Formula	Symmetry	Case	measured	Theory	Remark	Result
SnGeC10	P3m1	-	-	GFN1-xTB (tight binding)	-	V/N 8.6 A^3/atom
Hg3 Se1 Te2	Cm	Imm2 atomic arrangement	-	r2SCAN	-	total energy with respect to the Cc-ordered phase 0.490 meV atom⁻¹
CrB-type zirconium monosilicide	-	-1% axial strain in the [001] direction	unstrained ZrSi (Cmcm): volume 17.49 Å³/atom (diffraction)	PET-OMat-S (machine-learned potential)	-	V/N 17.6 A^3/atom
Co5 P2 Y2	P4/mmm	-	-	r2SCAN+rVV10	-	spin polarization near EF 8.10 %; maximum site-projected spin moment 1.371 μB
NaLi2AcBi2	P-3m1	-	-	SevenNet-0 (machine-learned potential)	-	V/N 27.5 A^3/atom
Ag5 Si1	Amm2	+1% axial strain in the [100] direction	-	r2SCAN	-	distance from Si to its farthest first-shell neighbor 2.892 angstrom; average strain perpendicular to the loading direction -0.360 %
Cu2 Mn1	Pnma	same cell size and shape as MnPt2	-	PBEsol	-	total magnetic moment per atom 0.00 Bohr magnetons per atom
B4 Fe3 Mo1	Cm	-	-	r2SCAN	-	V/N 8.9 A^3/atom
Ga2Al4Sb5As	Cm	-	-	r2SCAN	-	ρ_calc 4.566 g/cm³; average nearest-neighbour interatomic distance 2.599 angstrom; lattice constant a 14.27 angstrom; cell parameter along the b axis 4.311 angstrom; lattice constant c 12.17 angstrom; lattice parameter β (conventional cell) 115.2 °
RbInI4O12	C2	+0.5% biaxial strain in the (001) plane	-	r2SCAN	-	computed band gap 3.58 eV
Hg1 Mg2 Se4 Zn1	Cm	-	-	HSE06	-	shortest Se–neighbor distance in the first coordination shell 2.471 angstrom; distance from Se to its farthest first-shell neighbor 2.671 angstrom
Li4 S6 Si1 Sn1	P1	+4.5% axial strain in the [100] direction	-	r2SCANh	-	computed minimum vertical band gap 3.462 eV; median ħω of optical transitions 7.788 eV
MnS2 (manganese disulphide)	P-3m1	-	MnS2 (Pa-3): ordered moment 5 μB (for Mn, 4.2 K)	LDA+SOC	-	density of states N(E) averaged over approximately EF ± 0.2 eV 0.675 states/eV per atom; maximum site-projected spin moment 2.593 μB; magnitude of the largest atomic orbital magnetic moment 0.001 μB
La2O3 (lanthanum sesquioxide)	Pnma	-	-	PBEsol	-	electron band mass 0.79 m_e
Ag1 Al3 Cu3	I4mm	-	-	PBEsol	-	density of states N(E) averaged over approximately EF ± 0.2 eV 0.209 states/eV per atom
Al2 B6 Ga1 Ru6	C2/m	-	-	r2SCAN	doubtful: it includes the strain energy of another functional's geometry	formation enthalpy -0.31 eV atom⁻¹
Cd1 K1 O2 Rb1	I4mm	+3% biaxial strain parallel to (001), zero out-of-plane strain	-	mBEEF	-	strain energy per atom 5.686 meV atom⁻¹; avg. in-plane stress (+ = tension) 1.331 GPa
Rh2 Ru1 Sn3 U3	P-6	biaxial ε∥ = +0.5%, (0001) plane	-	PBEsol	-	lattice constant a 7.265 angstrom; lattice constant c 3.965 angstrom; ρ_calc 12.62 g/cm³; average nearest-neighbour interatomic distance 2.786 angstrom; shortest U–neighbor distance in the first coordination shell 2.914 angstrom; distance from U to its farthest first-shell neighbor 3.321 angstrom
anticotunnite dilithium oxide	-	P = 4 GPa	-	HSE06	-	computed minimum vertical band gap 8.028 eV; directionally averaged hole effective mass (harmonic mean) 1.418 m_e
C12H4P2Se2	P-1	P = 4 GPa	-	PBEsol+D3(BJ)	-	computed band gap 0.37 eV
Cd1 O4 Sn1 Zn1	Pmma	-2% axial strain in the [001] direction	-	PBEsol	-	electron band mass 0.16 m_e
Al4 As4 In1 Sb1	I-4m2	P = 8 GPa	-	r2SCAN	doubtful	absorption index k at 193 nm 2.826
Mg2 O6 Sc1 V1	R3	-	-	HSE06	doubtful	directionally averaged hole effective mass (harmonic mean) 2.449 m_e
Au2 Bi1 K4 P1	Amm2	under uniaxial strain of +2% in the [100] direction, other dimensions fixed	-	LDA	-	computed minimum vertical band gap 0.879 eV
La1 Mn1 P2	R-3m	-	-	PBEsol+DMFT	-	max. long-lived d moment (PM state) 3.185 μB; maximum equal-time d-shell moment 3.433 μB
Co1 Ir9 Ru2	P4/mmm	biaxial ε∥ = +0.5%, (100) plane	-	PBEsol	-	V/N 13.7 A^3/atom
K1 O3 Rb1 Sn2	R-3m	-	-	r2SCAN	-	directionally averaged hole effective mass (harmonic mean) 0.229 m_e; median ħω of optical transitions 4.807 eV
Hg2 S6 Se1 Te1 Zn6	Imm2	-	-	HSE06	-	V/N 22.8 A^3/atom
S4 Sn1 Ti1	P2/m	-	-	r2SCAN+rVV10	-	density of states N(E) averaged over approximately EF ± 0.2 eV 0.091 states/eV per atom
K1 Se2 Ti1	C2/c	same cell size and shape as RbTiSe2	-	PBEsol	-	total magnetic moment per atom 0.25 Bohr magnetons per atom
Al3 Co1 Ir1 Ni1 Zr3	P-6	+3.6% biaxial strain parallel to (0001), zero out-of-plane strain	-	r2SCAN	-	density of states N(E) averaged over approximately EF ± 0.2 eV 0.505 states/eV per atom; avg. in-plane stress (+ = tension) 10.46 GPa
Li4HF3	Pm-3m	-	-	WC	-	computed minimum vertical band gap 6.782 eV